Simulation summary

formula  space group  functional  result  experiment
PtLa  Cmcm, orthorhombic  HSE06  lattice parameter a 3.986 angstrom; unit-cell edge length b 11.055 angstrom; lattice parameter c 4.602 angstrom  a = 3.974, b = 11.037, c = 4.558 Å (on the paper's own axes)
Cs2AgBiCl6 double perovskite  Fm-3m  rVV10  lattice parameter a 10.818 angstrom  a = 10.751 Å (single crystal, 293 K, single-crystal X-ray diffraction)
Ce2O3  P-3m1  r2SCAN0  lattice parameter a 3.866 angstrom; lattice parameter c 6.067 angstrom  a = 3.889, c = 6.054 Å (La2O3 type)
La2O2(SO4) (lanthanum oxysulfate)  C2/c, monoclinic  vdW-DF3-opt2  lattice parameter a 14.355 angstrom; unit-cell edge length b 4.275 angstrom; lattice parameter c 8.360 angstrom; crystallographic angle β 107.05 °  a = 14.362, b = 4.288, c = 8.391 Å (single crystal, single-crystal diffraction, on the paper's own axes)